Calculated properties

* NaLiIn2Te4 (space group I422, No. 97): GW (G0W0@PBE) calculated band gap 1.13 eV
* (110)-oriented zinc-blende ZnSe surface (space group F-43m, No. 216), d_slab = 12.0 Å: GGA-PBE ionization potential 5.73 eV [measured: ionisation energy = 6.82 eV ((110) face)]
* silicon nitride, (0001) film, ca. 7 Å thick: r²SCAN electron affinity 3.61 eV
* (111)-oriented diamond cubic silicon surface, film thickness: 12.6 Å, termination: H: GGA-PBEsol electron affinity 3.67 eV
* Nb2S2SeTe (space group P3m1, No. 156), neutral Se monovacancy, 24-atom supercell, elemental reference states: GGA-PBE (remark: doubtful: it includes the strain energy of another functional's geometry) formation energy 2.07 eV
* PdPtGe (space group Pm, No. 6): GGA-PBEsol density of states within about 0.4 eV of the Fermi level 0.229 states/eV per atom
* C54-titanium disilicide: DFT-LDA lattice constant a 4.735 Å, lattice constant b 8.137 Å, lattice constant c 8.444 Å, density 4.248 g/cm³, mean distance to the nearest neighbour 2.508 Å, shortest distance between two atoms 2.503 Å [measured: a = 4.8, b = 8.27, c = 8.55 Å (quoted from Rosenkranz and Frommeyer, on the paper's own axes), density = 4.07 g/cm³]
* tetragonal barium tungstate: GGA-PBEsol volume 16.4 Å³ per atom
* zinc-blende indium arsenide, neutral In monovacancy, periodic cell with 32 atoms: GGA-PBEsol mean outward shift of the defect site's first shell of neighbours -0.408 Å, largest shift of a host atom 0.408 Å
* O3-type sodium cobalt oxide: GGA-PBE calculated smallest direct gap 1.035 eV
* trigonal Te (space group P3121), (0001) surface, 4.0 Å film: LAK work function 4.07 eV [measured: Te (P3121): work function = 4.7 eV (contact potential)]
* (11-20)-oriented delafossite PtCoO2 surface, d_slab = 8.6 Å: GGA-PBE surface energy 1.56 J/m²
* (100)-oriented Cd3SeS2 surface (space group Imm2, No. 44), d_slab = 4.2 Å: r2SCAN+D3(BJ) electron affinity 3.72 eV
* (110)-oriented zinc-blende ZnO surface, d_slab = 9.7 Å: r²SCAN electron affinity 4.56 eV [measured: ZnO (wurtzite, P63mc): electron affinity = 4.35 eV]
* InGaPAs (space group R3m, No. 160), neutral As-on-In antisite, periodic cell with 28 atoms: GGA-PBE mean outward shift of the defect site's first shell of neighbours -0.017 Å, largest shift of a host atom 0.081 Å
* scandium aluminate (space group R3c, No. 161): GGA-PBE elastic constant C33 245.3 GPa, elastic constant C44 96.07 GPa, highest zone-centre vibration of the computed cell 679.6 cm⁻¹, Poisson's ratio (Hill average) 0.267, longitudinal speed of sound in a polycrystal 8.830 km/s, transverse speed of sound in a polycrystal 4.982 km/s [measured: ScAlO3 (Pnma): longitudinal speed of sound = 9.25 km/s (polycrystal, bulk density 4.15 g/cm3); ScAlO3 (perovskite, Pnma): transverse speed of sound = 5.72 km/s (isotropic aggregate value)]
* RhPtO4 (space group P3m1), F substituting for O (site 2 of 4), 1 in 16: SevenNet-l3i5 (machine-learned potential) (remark: doubtful: it includes the strain energy of another functional's geometry) substitution energy -0.28 eV
* tungsten diselenide, Nb on the W site in a sheet, 11.1% Nb substitution: DFT-LDA (remark: doubtful) net spin moment of the cell 0.390 μB, largest spin moment on one atom 0.043 μB
* (100)-oriented zirconia surface (space group P42/nmc, No. 137), d_slab = 5.3 Å: GGA-PBEsol ionization potential 4.66 eV
* (100)-oriented HZO surface (space group I-4m2, No. 119), d_slab = 4.0 Å: GGA-PBE electron affinity 2.96 eV
* (10-10)-oriented PdCo2 surface (space group P63/mmc, No. 194), d_slab = 10.9 Å: PET-OMat-S (machine-learned potential) surface energy 1.91 J/m²
* HfPtS4 (space group P2/m, No. 10), sheet, 3L: PBE+D3(BJ) (remark: doubtful: the cells may differ in a second way, such as a distortion that only some of them made, so their differences needn't come from the stated change) ionization potential 6.02 eV
* CdIn2Se4 (space group Aem2): PW91 calculated band gap 0.69 eV [measured: CdIn2Se4 (P-42m): band gap = 1.55 eV (photocurrent spectral response in a photoelectrochemical cell)]
* Mg2HgZn3O6 (space group C2, No. 5): GGA-PBEsol mean electron effective mass 0.17 electron masses